Simulation summary

We ran r2SCAN meta-GGA on β-PtO₂ (nonmagnetic calculation) and found that its calculated band gap E_g is 0.8 eV. Measurements on PtO2 (P-3m1) find a band gap of 1.8 eV (nanostructure, quoted from Jin et al.).

When AgBiRuO₄ (space group P1̄) is calculated with r²SCAN+rVV10, the calculated band gap E_g is 0.3 eV.

We ran r2SCAN meta-GGA on Ru₃Au₅ (space group C2/m) and found that its calculated band gap E_g is 0.0 eV.

We ran r2SCAN meta-GGA on Sr₂Be₂Si₁₅ (space group R3) and found that its calculated band gap E_g is 0.9 eV.

We ran r2SCAN meta-GGA on YAuRu₂O₆ (space group P3̄) and found that its calculated band gap E_g is 0.0 eV.

When MgBe₂P₂ (space group P3̄m1) is calculated with HSE06 hybrid DFT, the calculated band gap E_g is 1.3 eV.

We ran HSE06 hybrid DFT on Sr2AlSbO6 (space group Fm-3m) and found that its calculated band gap E_g is 4.2 eV.

When InSe (space group C2/m) is calculated with G0W0 with spin-orbit coupling, the calculated band gap E_g is 2.3 eV. Experiment gives InSe (γ, R3m) a band gap of 1.29 eV.

We ran r2SCAN meta-GGA on Ba4SnC3 (space group C2/m) and found that its calculated band gap E_g is 0.4 eV.

When LaRhWO6 (space group P21/m) (no spin) is calculated with r2SCAN meta-GGA, the calculated band gap E_g is 1.7 eV.

When Ca₂GaSnN₃ (space group P2₁/c) is calculated with r2SCAN meta-GGA, the calculated band gap E_g is 1.9 eV.

When Bi₂OS₂ (space group P4/nmm) is calculated with HSE06 with spin-orbit coupling, the calculated band gap E_g is 0.7 eV. When it is measured, the band gap is 0.99 eV (tetragonal layered, CeOBiS2 type, powder, diffuse reflectance).

We ran HSE06 hybrid DFT on Hg₃(BH₄)₂Te₂ (space group I2₁3) and found that its calculated band gap E_g is 3.3 eV.

We ran r2SCAN meta-GGA on Cd₃IrO₆ (space group Ia3̄) and found that its calculated band gap E_g is 0.6 eV.

We ran HSE06 hybrid DFT on Pb₄ZrTi₃O₁₂ (space group I4mm) and found that its calculated band gap E_g is 3.3 eV.

When GaTi8N4 (space group I4/m) is calculated with r2SCAN meta-GGA, the calculated band gap E_g is 0.0 eV.